First-principles data

| Formula | Space group | Case | Theory | Result | expt. |
|---|---|---|---|---|---|
| V2H | C2/m | +1.5% biaxial strain in the (001) plane | DFT (PBE) | lattice constant a 4.509 Å; lattice constant b 3.000 Å; lattice constant c 4.402 Å; density 5.785 g/cm³; mean distance to the nearest neighbour 1.799 Å; shortest distance from H to its first shell of neighbours 1.799 Å | V2H (C2/m): a = 4.457, b = 3.002, c = 4.476 Å (powder, 300 K, on the paper's own axes) |
| Zr3NbO8 | No. 25 | - | MACE-MPA-0 (machine-learned potential) | lowest optical phonon at the zone centre (negative if imaginary) 52.80 cm⁻¹ | - |
| Pb2ZrNbO6 | No. 160 | - | MACE-MPA-0 (machine-learned potential) | volume 14.8 Å³/atom | - |
| PdNiSi2 | No. 99 | - | DFT-LDA | formation energy -0.52 eV/atom | - |